LDA run on L12 AgCu3 [Pm-3m] finished: longitudinal speed of sound in a polycrystal = 4.930 km/s, transverse speed of sound in a polycrystal = 2.336 km/s, elastic Debye temperature = 339.6 K
r²SCAN run on tetragonal Al5P4As [I-4m2] finished: transverse speed of sound in a polycrystal = 4.378 km/s, elastic Debye temperature = 525.6 K
GGA-PBEsol run on rhombohedral CsNO3 [R3m] finished: static dielectric constant = 4.7 [measured: CsNO3 (P31): static permittivity = 8.3 (along c, 298 K, at 0.5 MHz)]
r²SCAN run on K2SrSiO4 [I-42m] finished: calculated band gap = 3.80 eV
WC run on tetragonal ScAu4 [I4/m] finished: volume = 17.3 Å³/atom
HSE run on orthorhombic BaHgSe2 [Amm2] finished: calculated band gap = 1.98 eV [measured: BaHgSe2 (Pmc21): band gap = 1.56 eV (optical diffuse reflectance spectroscopy)]
PET-OMat-S (machine-learned potential) run on tetragonal ScAg4 [I4/m] finished: highest zone-centre vibration of the computed cell = 211.0 cm⁻¹
r²SCAN run on cubic Li4AuCl3 [Pm-3m] finished: calculated band gap = 4.01 eV
HSEsol+SOC run on tetragonal RaTe3 [P-42_1m] finished: calculated band gap = 1.17 eV
LDA run on orthorhombic Ga4AlN4As [Imm2] finished: volume = 12.8 Å³/atom
HSE run on tetragonal CdZn5Se6 [P-4m2] finished: calculated band gap = 2.17 eV [measured: CdZn5Se6 (alloy, F-43m): band gap = 2.43 eV (295 K, free-exciton photoluminescence)]
evGW0@r2SCAN run on tetragonal CdHg2ZnTe4 [P-4m2], (110) plane strained biaxially by +2%, remaining dimensions unchanged finished: calculated band gap = 0.55 eV